DFT results

We ran PBE on La₂Ag₄PbGa (space group R3̄m) and found that its V/N is 23.9 A^3/atom.

When NaLiTaNbS6 (space group R3) is calculated with PBE0@PBE, the calculated smallest direct gap is 2.559 eV.

We ran PET-OMAD-S (machine-learned potential) on ordered ScSbSe₀.₅Te₂.₅ (space group Cm) and found that its bulk modulus B is 24 GPa.

We ran PBEsol on rock-salt HfN and found that its V/N is 11.4 A^3/atom. In experiments on HfN (Fm-3m), the volume is 11.53 Å³/atom (diffraction).

When GaB₃N₃P (space group Pmm2) is calculated with MACE-MPA-0+D3(BJ) (machine-learned potential), the Hill-averaged shear modulus G_H is 37.98 GPa, the polycrystalline Young's modulus (Hill) is 101.1 GPa and the Hill-averaged Poisson ratio is 0.331.

We ran PET-OMat-S (machine-learned potential) on GeCSi₆ (space group Cm) and found that its V/N is 17.9 A^3/atom.

When Zr₃Si₃N₈ (space group R3) (+1% [0001] uniaxial strain) is calculated with LAK, the electron effective mass m* is 1.01 m0.

When Ta2Cr3NbC6 (space group Pmmm) (+1.5% uniaxial strain along [010]) is calculated with PBEsol, the largest Nb–ligand distance in the first coordination shell is 2.177 Å and the avg. transverse strain ε_T is -0.192 %.

We ran PBEsol on a freestanding sheet of ordered Hf₀.₅Zr₀.₅PI (remark: doubtful) and found that its IP is 6.43 eV.

When ordered ZnS₀.₈₇₅Se₀.₁₂₅ (space group Pm) (+1.5% [010] uniaxial strain) is calculated with Stillinger-Weber (force field), the V/N is 20.4 A^3/atom.

When RuH₃ (space group R3̄c) (under 12 GPa pressure) is calculated with PBE, the V/N is 5.2 A^3/atom.

When LaYScBiO₆ (space group Pm) is calculated with LDA, the electron effective mass m* is 0.99 m0.

When L12 TaCo₃ (biaxial ε_∥ = -1.5%, (110) plane) is calculated with CHGNet 0.3.0 (machine-learned potential), the V/N is 12.0 A^3/atom. In experiments on unstrained TaCo3 (Pm-3m), the volume is 12.36 Å³/atom (diffraction).

We ran HSE06+D3(BJ)-ATM on ordered InSe₀.₅S₀.₅ (space group P3̄m1) and found that its calculated smallest direct gap is 1.341 eV.

When CaAu₂Se₄ (space group I4₁/a) (using the SrAu₂Se₄ cell parameters) is calculated with LDA, the calculated smallest direct gap is 0.294 eV.

We ran r2SCAN on ordered NiGe₀.₂₅Si₀.₇₅ (space group R3) ((0001) plane strained biaxially by -3.6%, remaining dimensions unchanged) and found that its electronic density of states near the Fermi level (within about 0.2 eV) is 0.295 states/eV per atom, its elastic strain energy is 43.88 meV/atom and its mean in-plane stress (negative in compression) is -18.61 GPa.